Calculated properties

Calculations on WZrPdS6 (space group Cm, No. 8) with PBE+D3(BJ) yield a density of states within about 0.4 eV of the Fermi level of 0.206 states/eV per atom.

Calculations on a neutral monovacancy in Pd (27-atom cell, μ_i = μ_i(pure element)) with LDA yield a defect formation energy of 1.6 eV. In experiments on Pd (fcc, Fm-3m), the vacancy formation energy is 1.85 eV.

With SCAN, we obtain for a (110)-oriented AlV surface (space group P4/mmm, No. 123) (film thickness 15.1 Å) a work function of 4.3 eV.

Calculations on C54 TiSi2 with GGA-PBE (remark: doubtful: it includes the strain energy of another functional's geometry) yield an energy of formation of -0.6 eV/atom. When TiSi2 (Fddd) is measured, the formation enthalpy is -42.9 kcal/mol (orthorhombic).

Calculations on a (001)-oriented rock-salt LiI surface (film thickness 14.8 Å) with LAK yield an electron affinity of 1.1 eV. Experiment gives LiI (Fm-3m) an electron affinity of 1.4 eV.

With r²SCAN, we obtain for NiCoFe (space group I4mm, No. 107) a theoretical band gap of 0.0 eV.

Calculations on a Bi atom occupying a Ge lattice site in ordered Ge0.5Si0.5O2 (space group P2_12_12, No. 18) (1/4 substitution) with GGA-PBE yield a lattice constant a of 4.344 Å, a lattice constant b of 4.809 Å, a lattice constant c of 5.380 Å, a mean distance from the doped site to its 6 nearest neighbours of 2.163 Å and a change in volume per atom of 7.762 %.

Calculations on a (100)-oriented In3P2As surface (space group I-4m2, No. 119) (film thickness 8.4 Å) with GGA-PBEsol yield an electron affinity of 4.0 eV.

With r²SCAN, we obtain for Cd2Hg2MgZn3Se8 (space group Cm) (remark: doubtful: it includes the strain energy of another functional's geometry) an energy of mixing from CdHgZn2Se4 and CdHgMg2Se4 in the Pmm2 structure of 1.805 meV/atom.

Calculations on a two-dimensional crystal of SnP2S6 (space group R3, No. 146) (1 ML) with HSE06@PBE yield an electron affinity of 4.6 eV.

With GGA-PBE, we obtain for a (100)-oriented TiAg4S4 surface (space group I-42m, No. 121) (film thickness 8.8 Å) an electron affinity of 4.8 eV.

Calculations on InMg3Ag8La4 (space group Pm-3m, No. 221) with r²SCAN yield a volume of 24 Å³/atom.

Calculations on a (0001)-oriented GaInO3 surface (space group R-3, No. 148) (film thickness 18.8 Å) with PBE+D3 yield an ionization energy of 6.3 eV.

With GGA-PBEsol, we obtain for a Zn atom occupying a Pd lattice site in PdIrGe (space group P4/nmm, No. 129) (1/8 substitution) a substitution energy of -0.4 eV.

Calculations on Al2InScZn2O8 (space group C2/m, No. 12) with GGA-PBEsol yield a mean electronic relative permittivity of 4.092 and a long-wavelength refractive index (mean over directions) of 2.023.

Calculations on ordered Mg0.5Cd0.5Te (space group P3m1, No. 156) with WC (remark: doubtful: it includes the strain energy of another functional's geometry) yield an energy of formation of -0.6 eV/atom.

Calculations on the (001) surface of CsBaI3 (space group Pnma) (10.1 Å film) with PBEsol+D3(BJ) yield an ionization energy of 5.5 eV.

Calculations on a (001)-oriented Ti5Te4 surface (space group I4/m, No. 87) (film thickness 5.6 Å) with GGA-PBE yield a density of states within about 0.2 eV of the Fermi level of 1.004 states/eV per atom.

With GGA-PBE, we obtain for the neutral Ti vacancy (site 1 of 2) in ordered TiSi0.5Ge0.5 (space group Pmmm, No. 47) (simulation box of 32 atoms) a density of states within about 0.4 eV of the Fermi level of 0.700 states/eV per atom.

With LAK, we obtain for a (100)-oriented Al6P3As2Sb surface (space group C2, No. 5) (film thickness 6.0 Å) an electron affinity of 5.0 eV.

With GGA-PBEsol, we obtain for the (11-20) surface of MgZnO2 (space group P3m1) (9.8 Å film) an electron affinity of 3.7 eV.

With GGA-PBE, we obtain for I substituting for Se in Na3AsSe3 (space group P213) (1 in 12) (remark: doubtful: it includes the strain energy of another functional's geometry) a substitution energy of 0.0 eV.

With PBE0, we obtain for a (010)-oriented ordered In0.6Ga0.4P0.6As0.4 surface (space group Imm2, No. 44) (film thickness 6.1 Å) a theoretical band gap of 1.2 eV.

With LDA, we obtain for body-centered cubic Sr a volume of 46 Å³/atom. In the lab, Sr (Fm-3m) shows a volume of 56.32 Å³/atom (diffraction).